Calculated properties

Boltzmann equation in r²SCAN+rVV10 run on TlHg3Cd3GeSb3Se12 in R3, rhombohedral, temperature: 300 finished: average κL at 300 K (BTE, r2SCAN) = 0.22 W m-1 K-1, worst-direction phonon thermal conductivity kph at 300 K (Boltzmann transport, r2SCAN) = 0.20 W m-1 K-1, κph anisotropy ratio (max/min, 300 K, r2SCAN-BTE) = 1.30, mode-averaged phonon linewidth normalized by frequency at 300 K in r2SCAN with van der Waals corrections = 6.4 %, coherence fraction κC/(κP + κC) at 300 K in vdW-corrected r2SCAN = 64 %
Boltzmann equation in r²SCAN run on BaCu2O4 in Fmmm, orthorhombic, temperature: 300 finished: average κL at 300 K (BTE, r2SCAN) = 14.07 W m-1 K-1, κ_lat along the lowest-conductivity axis (T = 300 K, r²SCAN) = 4.05 W m-1 K-1, ratio of the largest to the smallest principal lattice thermal conductivity at 300 K calculated with r2SCAN = 7.9, mean fractional phonon linewidth ⟨Γ/ω⟩ at T = 300 K from r²SCAN = 1.4 %, off-diagonal share of the lattice thermal conductivity at 300 K from r2SCAN Boltzmann transport = 2.51 %
Boltzmann equation in r²SCAN+rVV10 run on SnS in Ama2, temperature: 300 finished: average κL at 300 K (BTE, r2SCAN) = 1.56 W m-1 K-1, worst-direction phonon thermal conductivity kph at 300 K (Boltzmann transport, r2SCAN) = 0.84 W m-1 K-1, κph anisotropy ratio (max/min, 300 K, r2SCAN-BTE) = 2.60, mean ratio of phonon line width to phonon frequency at 300 K (DFT-BTE, r2SCAN) = 7.89 %, off-diagonal share of the lattice thermal conductivity at 300 K from r2SCAN Boltzmann transport = 10.67 %; vs experimental value: SnS (Pnma): thermal conductivity = 3.03 W/(m K) (single crystal, 298 K, lattice part, before Se alloying)
Boltzmann equation in r²SCAN run on YBO3 in R-3c, rhombohedral, temperature: 300 finished: average κL at 300 K (BTE, r2SCAN) = 6.51 W m-1 K-1, worst-direction phonon thermal conductivity kph at 300 K (Boltzmann transport, r2SCAN) = 6.48 W m-1 K-1, κph anisotropy ratio (max/min, 300 K, r2SCAN-BTE) = 1.01, mean ratio of phonon line width to phonon frequency at 300 K (DFT-BTE, r2SCAN) = 2.02 %, off-diagonal share of the lattice thermal conductivity at 300 K from r2SCAN Boltzmann transport = 5.15 %
Boltzmann equation in r²SCAN run on GeSi3C4 in I-42m, temperature: 300, grain: 20 finished: average κL at 300 K (BTE, r2SCAN) = 182.08 W m-1 K-1, worst-direction phonon thermal conductivity kph at 300 K (Boltzmann transport, r2SCAN) = 177.28 W m-1 K-1, κph anisotropy ratio (max/min, 300 K, r2SCAN-BTE) = 1.04, mean ratio of phonon line width to phonon frequency at 300 K (DFT-BTE, r2SCAN) = 0.17 %, off-diagonal share of the lattice thermal conductivity at 300 K from r2SCAN Boltzmann transport = 0.06 %, average lattice thermal conductivity at 300 K for a grain size of 20 nm (r2SCAN) = 15.2 W m-1 K-1
Boltzmann equation in r²SCAN run on AlTaO4 in I4_1md, tetragonal, temperature: 300 finished: average κL at 300 K (BTE, r2SCAN) = 10.86 W m-1 K-1, κ_lat along the lowest-conductivity axis (T = 300 K, r²SCAN) = 10.5 W m-1 K-1, κph anisotropy ratio (max/min, 300 K, r2SCAN-BTE) = 1.05, mean ratio of phonon line width to phonon frequency at 300 K (DFT-BTE, r2SCAN) = 1.90 %, off-diagonal share of the lattice thermal conductivity at 300 K from r2SCAN Boltzmann transport = 4.26 %; vs experimental value: AlTaO4 (C2/m): thermal conductivity = 3.9 W/(m K) (polycrystal, 94.5% dense, 298 K, laser flash with DSC heat capacity)
Boltzmann equation in r²SCAN+rVV10 run on CsKGa2O4 in Pbca, orthorhombic, temperature: 300 finished: average κL at 300 K (BTE, r2SCAN) = 1.15 W m-1 K-1, mode-averaged phonon linewidth normalized by frequency at 300 K in r2SCAN with van der Waals corrections = 5.6 %, coherence fraction κC/(κP + κC) at 300 K in vdW-corrected r2SCAN = 51 %
Boltzmann equation in r²SCAN run on Pd3Pt5Se8 in Pm, monoclinic, temperature: 300, grain: 50 finished: average κL at 300 K (BTE, r2SCAN) = 11.93 W m-1 K-1, worst-direction phonon thermal conductivity kph at 300 K (Boltzmann transport, r2SCAN) = 10.45 W m-1 K-1, κph anisotropy ratio (max/min, 300 K, r2SCAN-BTE) = 1.29, mean ratio of phonon line width to phonon frequency at 300 K (DFT-BTE, r2SCAN) = 0.48 %, off-diagonal share of the lattice thermal conductivity at 300 K from r2SCAN Boltzmann transport = 0.97 %, average lattice thermal conductivity at 300 K for a grain size of 50 nm (r2SCAN) = 3.6 W m-1 K-1
Boltzmann equation in r²SCAN run on LaAlTeO6 in P312, trigonal, temperature: 300 finished: average κL at 300 K (BTE, r2SCAN) = 8.30 W m-1 K-1, worst-direction phonon thermal conductivity kph at 300 K (Boltzmann transport, r2SCAN) = 7.25 W m-1 K-1, κph anisotropy ratio (max/min, 300 K, r2SCAN-BTE) = 1.22, mean ratio of phonon line width to phonon frequency at 300 K (DFT-BTE, r2SCAN) = 1.13 %, off-diagonal share of the lattice thermal conductivity at 300 K from r2SCAN Boltzmann transport = 2.22 %
Boltzmann equation in r²SCAN run on Ra2YBiO6 in Fm-3m, cubic, temperature: 300 finished: average κL at 300 K (BTE, r2SCAN) = 3.80 W m-1 K-1, worst-direction phonon thermal conductivity kph at 300 K (Boltzmann transport, r2SCAN) = 3.80 W m-1 K-1, κph anisotropy ratio (max/min, 300 K, r2SCAN-BTE) = 1.00, mean ratio of phonon line width to phonon frequency at 300 K (DFT-BTE, r2SCAN) = 2.75 %, off-diagonal share of the lattice thermal conductivity at 300 K from r2SCAN Boltzmann transport = 7.55 %
Boltzmann equation in r²SCAN run on Ba2AlTaO6 in Fm-3m, temperature: 300, grain: 20 finished: average κL at 300 K (BTE, r2SCAN) = 8.94 W m-1 K-1, worst-direction phonon thermal conductivity kph at 300 K (Boltzmann transport, r2SCAN) = 8.94 W m-1 K-1, κph anisotropy ratio (max/min, 300 K, r2SCAN-BTE) = 1.00, mean ratio of phonon line width to phonon frequency at 300 K (DFT-BTE, r2SCAN) = 1.72 %, off-diagonal share of the lattice thermal conductivity at 300 K from r2SCAN Boltzmann transport = 4.17 %, average lattice thermal conductivity at 300 K for a grain size of 20 nm (r2SCAN) = 3.5 W m-1 K-1
Boltzmann equation in r²SCAN run on Ag2MgSnSe4 in I-4, tetragonal, temperature: 300 finished: average κL at 300 K (BTE, r2SCAN) = 0.60 W m-1 K-1, worst-direction phonon thermal conductivity kph at 300 K (Boltzmann transport, r2SCAN) = 0.57 W m-1 K-1, κph anisotropy ratio (max/min, 300 K, r2SCAN-BTE) = 1.09, mean fractional phonon linewidth ⟨Γ/ω⟩ at T = 300 K from r²SCAN = 6.5 %, off-diagonal share of the lattice thermal conductivity at 300 K from r2SCAN Boltzmann transport = 18.08 %
Boltzmann equation in r²SCAN run on CaAs2O6 in P-31m, trigonal, temperature: 300 finished: average κL at 300 K (BTE, r2SCAN) = 17.12 W m-1 K-1, worst-direction phonon thermal conductivity kph at 300 K (Boltzmann transport, r2SCAN) = 7.82 W m-1 K-1, κph anisotropy ratio (max/min, 300 K, r2SCAN-BTE) = 2.79, mean ratio of phonon line width to phonon frequency at 300 K (DFT-BTE, r2SCAN) = 0.85 %, off-diagonal share of the lattice thermal conductivity at 300 K from r2SCAN Boltzmann transport = 1.91 %
Boltzmann equation in r²SCAN run on zinc-blende GaN in F-43m, temperature: 300 finished: average κL at 300 K (BTE, r2SCAN) = 224.03 W m-1 K-1, κ_lat along the lowest-conductivity axis (T = 300 K, r²SCAN) = 224 W m-1 K-1, κph anisotropy ratio (max/min, 300 K, r2SCAN-BTE) = 1.00, mean ratio of phonon line width to phonon frequency at 300 K (DFT-BTE, r2SCAN) = 0.16 %, off-diagonal share of the lattice thermal conductivity at 300 K from r2SCAN Boltzmann transport = 0.55 %; vs experimental value: GaN (wurtzite, P63mc): thermal conductivity = 2.3 W/(cm K)
Boltzmann equation in r²SCAN run on Al4B6O15 in R3, temperature: 300 finished: average κL at 300 K (BTE, r2SCAN) = 14.73 W m-1 K-1, worst-direction phonon thermal conductivity kph at 300 K (Boltzmann transport, r2SCAN) = 10.44 W m-1 K-1, κph anisotropy ratio (max/min, 300 K, r2SCAN-BTE) = 2.24, mean ratio of phonon line width to phonon frequency at 300 K (DFT-BTE, r2SCAN) = 0.81 %, off-diagonal share of the lattice thermal conductivity at 300 K from r2SCAN Boltzmann transport = 3.08 %
Boltzmann equation in r²SCAN run on BeWO4 in I4_1/amd, tetragonal, temperature: 300, grain: 20 finished: average κL at 300 K (BTE, r2SCAN) = 22.67 W m-1 K-1, worst-direction phonon thermal conductivity kph at 300 K (Boltzmann transport, r2SCAN) = 20.08 W m-1 K-1, κph anisotropy ratio (max/min, 300 K, r2SCAN-BTE) = 1.19, mean ratio of phonon line width to phonon frequency at 300 K (DFT-BTE, r2SCAN) = 1.24 %, off-diagonal share of the lattice thermal conductivity at 300 K from r2SCAN Boltzmann transport = 2.40 %, average lattice thermal conductivity at 300 K for a grain size of 20 nm (r2SCAN) = 6.7 W m-1 K-1